We ran LDA+SOC on LaBC (space group I4mm) and found that its calculated energy gap is 0.0 eV. We ran r2SCAN+rVV10 on the lead tin oxide PbSnO2 (space group I-4m2) and found that its calculated energy gap is 0.6 eV. We ran HSE06@PBE on the barium cadmium arsenide Ba2CdAs2 (space group Cmc21) and found that its calculated energy gap is 1.1 eV. We ran PBE+D3(BJ) on BiSbTe3 (space group Cm) (remark: doubtful: the gap is so narrow that the bands may be crossed or inverted) and found that its calculated energy gap is 0.1 eV. We ran PBE0@PBE on the (110) surface of H4NBr phase IV (14.0 Å thick film) and found that its calculated energy gap is 5.7 eV. We ran HSE06@PBE on a sheet of Mg2SnBr6 (space group C2/m) (2 layers) and found that its calculated energy gap is 3.6 eV. We ran rev-vdW-DF2 on HgCd2STe2 (space group Imm2) and found that its calculated energy gap is 0.0 eV. When the (111) surface of L12 Cu3Pt (6.5 Å thick film) is calculated with PBEsol, the calculated energy gap is 0.0 eV. Experiment gives bulk Cu3Pt (ordered L1_2, Pm-3m) a band gap of 0 eV (metallic, no gap). We ran HSE06@PBE on Sn2Ge4Se3Te3 (space group Cm) and found that its calculated energy gap is 0.5 eV. When the (111) surface of face-centered cubic palladium (9.1 Å thick film) is calculated with PBE, the calculated energy gap is 0.0 eV. In experiments on bulk Pd (Fm-3m), the band gap is 0 eV (a metal, no gap). We ran PBE on the (110) surface of fluorite-type LuH2 (space group Fm-3m) (10.6 Å film) and found that its calculated energy gap is 0.0 eV. In experiments on bulk LuH2 (cubic fluorite, Fm-3m), the band gap is 0 eV (metallic, no gap). When ordered In0.5Ga0.5Se (space group P4/mmm) is calculated with vdW-DF-C09, the calculated energy gap is 0.0 eV. When the (0001) surface of hexagonal molybdenum disilicide (10.9 Å thick film) is calculated with HSE06, the calculated energy gap is 0.0 eV. When the (11-20) surface of ordered GaAs0.8Sb0.2 (space group R3m) (6.2 Å thick film) is calculated with AM05, the calculated energy gap is 0.3 eV. We ran RPBE+D3 on the Au-Hg-Sn compound Au9HgSn2 (space group C2) and found that its calculated energy gap is 0.0 eV. We ran PBE on the (100) surface of V-Co-Ag compound VCoAg (space group Imm2) (6.0 Å thick film) (remark: doubtful) and found that its calculated energy gap is 0.0 eV. We ran PBE0 on ordered Sn0.5Ge0.5F2 (space group P21) and found that its calculated energy gap is 5.5 eV. We ran HSE06@PBE on Ga4InAlP4As2 (space group Cm) and found that its calculated energy gap is 2.0 eV. When a sheet of PbSnI6 (space group R3) (2 layers) is calculated with HSE03, the calculated energy gap is 1.2 eV. We ran PBE on a (100) surface slab of tricopper silicide (Cu3Si) (ca. 7 Å thick, outermost copper exchanged for gold) and found that its calculated energy gap is 0.0 eV. When WMoS2Se2 (space group Cm) is calculated with LDA, the calculated energy gap is 0.8 eV. When WMoS2Se2 (alloy, P63/mmc) is measured, the optical gap is 1.74 eV (nanostructure, UV-Vis absorbance). We ran PBE+D3(BJ) on the palladium zirconium tungsten sulfide PdZrWS6 (space group Cm) and found that its calculated energy gap is 0.0 eV. When the (11-20) surface of wurtzite gallium phosphide (3.9 Å thick film) is calculated with HSE06@PBE, the calculated energy gap is 2.8 eV. As measured, GaP (P63mc) has a band gap of 2.19 eV (nanostructure, film, 10 K, photoluminescence excitation). We ran PBE on Co3Ir (space group Imm2) and found that its calculated energy gap is 0.0 eV.